First-principles data

Calculations on Ta3NbC4 (tantalum niobium carbide) (space group Pmmm) with LDA yield a V/N of 10.8 Å³/atom. Calculations on Li2Sr6SbAsO12 (space group R-3) ((11-20) biaxial strain, ε∥ = +1.6%, ε⊥ = 0) with r2SCAN yield an average distance from each atom to its closest neighbor of 2.105 angstrom, a shortest As–neighbor distance in the first coordination shell of 1.877 angstrom and a longest center-to-vertex distance in the As coordination polyhedron of 1.881 angstrom. Calculations on InGa5P6 (indium gallium phosphide) (space group P3m1) with LDA yield a computed bandgap of 0.79 eV. In the lab, FePt (P4/mmm) shows a net moment of 1.7 μB/atom. Calculations on L10 FePt with PBEsol yield a magnetic moment per atom of 1.61 Bohr magnetons per atom.